Simulation summary

ordered Mg$_{0.5}$Zn$_{0.5}$O (space group R$\bar{3}$m) was studied in DFT-HSE06, where its atomic volume equals 9.5 Å³/atom.
GaCuSi$_2$P$_4$ (space group I$\bar{4}$2m) was studied in HSE06+D3, where its atomic volume equals 17.8 Å³/atom.
ordered Ga$_{0.75}$Al$_{1.25}$O$_3$ (space group Cm) was studied in DFT-r2SCAN, where its atomic volume equals 9.7 Å³/atom.
Within r2SCANh, Ba24N8BrF23 (space group P1) is found to have an atomic volume of 23.0 Å³/atom.
Within DFT-r2SCAN, AuOs$_7$Hf$_8$ (space group Pm$\bar{3}$m) (spin-unpolarized) is found to have an atomic volume of 17.3 Å³/atom.
Within DFT-r2SCAN, Sc$_8$C$_5$F$_3$ (space group P$\bar{4}$m2) is found to have an atomic volume of 12.7 Å³/atom.
Within HSE06+D3, Nd$_2$Se$_3$ (space group Pnma) is found to have an atomic volume of 25.4 Å³/atom.
Within DFT-HSE06, TiSi2O6 (space group P6/mcc) is found to have an atomic volume of 15.9 Å³/atom.
Within DFT-r2SCAN, TaAs$_2$ (space group C2/m) is found to have an atomic volume of 18.1 Å³/atom.
Within DFT-HSE06, Sb5O6Cl3 (space group R-3c) is found to have an atomic volume of 20.5 Å³/atom.
KH$_2$N$_3$O$_9$ (space group P1) was studied in r2SCAN+rVV10, where its atomic volume equals 12.1 Å³/atom.
thortveitite-type In$_2$Ge$_2$O$_7$ (space group C2/m) was studied in DFT-r2SCAN, where its atomic volume equals 13.0 Å³/atom. In the lab, it shows a volume of 12.73 Å³/atom (300 K, diffraction).
Within DFT-r2SCAN, Al$_2$NiMn (space group Fm$\bar{3}$m) (spin-unpolarized) is found to have an atomic volume of 11.8 Å³/atom.
Within DFT-r2SCAN, YCu3S3 (space group Pnma) is found to have an atomic volume of 17.2 Å³/atom.
Within HSEsol, GaYN$_2$ (space group Pna2$_1$) is found to have an atomic volume of 14.0 Å³/atom.
Li$_6$O$_5$AsCl (space group F$\bar{4}$3m) was studied in DFT-r2SCAN, where its atomic volume equals 11.3 Å³/atom.
CaCu3O4 (space group Pm-3n) was studied in r2SCAN+U+rVV10, where its atomic volume equals 10.6 Å³/atom.
Within DFT-r2SCAN, Hf$_2$GaAsSeS (space group P$\bar{4}$m2) is found to have an atomic volume of 18.1 Å³/atom.
Sn$_3$PtPb$_2$O$_{12}$ (space group Cmmm) was studied in r2SCAN+rVV10, where its atomic volume equals 12.4 Å³/atom.
LaTlO$_3$ (space group Pnma) was studied in DFT-PBEsol, where its atomic volume equals 15.0 Å³/atom.
In$_8$Ge$_7$O$_{28}$C (space group P1) was studied in revTPSS, where its atomic volume equals 12.7 Å³/atom.
Within DFT-r2SCAN, TcP (space group Pnma) is found to have an atomic volume of 13.5 Å³/atom.
UN (space group R$\bar{3}$m) was studied in r2SCAN+rVV10, where its atomic volume equals 14.6 Å³/atom. When UN (Fm-3m) is measured, the volume is 14.56 Å³/atom (diffraction).
Within DFT-r2SCAN, Ti$_8$Rb$_7$O$_{20}$ (space group P2$_1$/m) is found to have an atomic volume of 17.2 Å³/atom.
Within DFT-r2SCAN, Mg$_2$Lu (space group Fd$\bar{3}$m) is found to have an atomic volume of 24.7 Å³/atom.
Within DFT-r2SCAN, In$_4$Mg$_{19}$Ba$_6$ (space group C2/m) is found to have an atomic volume of 29.3 Å³/atom.
Within DFT-r2SCAN, SrH$_2$F$_4$ (space group Fddd) is found to have an atomic volume of 12.3 Å³/atom.
SiSe$_2$ (space group P4$_2$/nmc) was studied in HSE06+D3, where its atomic volume equals 23.9 Å³/atom. Experimentally, SiSe2 (Ibam) has a volume of 28.28 Å³/atom (diffraction).
Zn$_2$CuNi (space group P4/mmm) was studied in DFT-r2SCAN, where its atomic volume equals 12.0 Å³/atom.
rock-salt NbC (space group Fm$\bar{3}$m) was studied in r2SCAN+rVV10, where its atomic volume equals 11.2 Å³/atom. When it is measured, the volume is 11.16 Å³/atom (diffraction).
Within DFT-r2SCAN, CuVP$_2$O$_8$ (space group P2$_1$/m) is found to have an atomic volume of 11.2 Å³/atom.
Within r2SCAN+rVV10, In3GaN4 (space group P63mc) is found to have an atomic volume of 14.3 Å³/atom.